Calculated properties

| Compound | Space group | Functional | Incompressibility [GPa] | measured |
|---|---|---|---|---|
| tetragonal Al1 Fe4 Si3 | P4/mmm, no. 123 | DFT-PBEsol | 252 | - |
| hexagonal Ag1 C3 Ti4 | P6₃/mmc, no. 194 | DFT-r2SCAN | 168 | - |
| orthorhombic In1 La1 Zn3 | Cmme, no. 67 | r2SCAN+rVV10 | 76 | - |
| tetragonal Nb2 Tc1 | I4/mmm, no. 139 | DFT-r2SCAN | 225 | - |
| triclinic Ca16 Mn1 O32 Si7 | P1, no. 1 | DFT-r2SCAN | 107 | - |
| monoclinic Ir2 O7 Sr3 | P2/c, no. 13 | r2SCAN+rVV10 | 160 | Ir2 O7 Sr3 (I4/mmm): bulk modulus = 157 GPa (298 K, synchrotron powder XRD in diamond anvil cell) |
| Ti4BeN2 | Cmcm | DFT-PBEsol | 197 | - |
| monoclinic As1 Bi2 Se2 | C2/m, no. 12 | r2SCAN+D4 | 33 | - |
| VMo3 | Fm-3m | DFT-PBEsol | 264 | - |
| tetragonal Pb4 Sn1 Te5 | I4/mmm, no. 139 | r2SCAN+rVV10 | 45 | - |
| orthorhombic B1 Be1 W2 | Amm2, no. 38 | DFT-r2SCAN | 313 | - |
| triclinic Ag15 Au1 Se8 Sn8 Te16 | P1, no. 1 | r2SCAN+rVV10 | 44 | - |
| CdIn2SnO6 | R3 | DFT-r2SCAN | 165 | - |
| tetragonal Mg4 Ni1 Rh1 | I422, no. 97 | r2SCAN+rVV10 | 71 | - |
| As1 Ga1 | - | r2SCAN+rVV10 | 75 | bulk modulus = 75.4 GPa (single crystal, 298 K, from single-crystal elastic constants) |
| hexagonal Cd1 Mo3 O12 Th1 | P6₃/m, no. 176 | DFT-r2SCAN | 37 | - |
| eta-phase (Nb₃Ni₂Si) | - | DFT-PBEsol | 203 | - |
| triclinic Ag8 Hg3 Se16 Sn4 Ta1 | P1, no. 1 | r2SCAN+rVV10 | 32 | - |
| Sc8Te | P-62m | r2SCAN+rVV10 | 62 | - |
| tetragonal ordered Cd₀.₅Zn₀.₅GeP₂ | I4̄, no. 82 | r2SCAN+rVV10 | 81 | - |
| cubic N1 Th3 Y1 | Pm3̄m, no. 221 | DFT-r2SCAN | 80 | - |
| MgHf2N3 | Pnma | DFT-r2SCAN | 243 | - |
| TaCu2 | P6/mmm | DFT-r2SCAN | 192 | - |
| orthorhombic Cr1 O3 Y1 | Pnma, no. 62 | r2SCAN+U+rVV10 | 211 | bulk modulus = 208.4 GPa |
| monoclinic Ni5 P1 | C2/m, no. 12 | DFT-r2SCAN | 211 | - |
| triclinic Ca8 Fe8 La8 O48 Rh1 Sn7 | P1, no. 1 | r2SCAN+U | 172 | - |
| rhombohedral Ho1 In1 S2 | R3̄m, no. 166 | r2SCAN+rVV10 | 50 | - |
| orthorhombic Ca1 Cd1 Pt1 | Pnma, no. 62 | DFT-r2SCAN | 77 | - |
| AgGaP2Se6 | Pbca | r2SCAN+rVV10 | 20 | - |
| hexagonal Ge1 N1 Na1 | P6₃mc, no. 186 | DFT-r2SCAN | 80 | - |
| trigonal Cd1 Mg2 Se2 Te1 | P3m1, no. 156 | r2SCAN+rVV10 | 47 | - |
| orthorhombic Cd2 Ge1 O4 | Pnma, no. 62 | r2SCAN+rVV10 | 30 | - |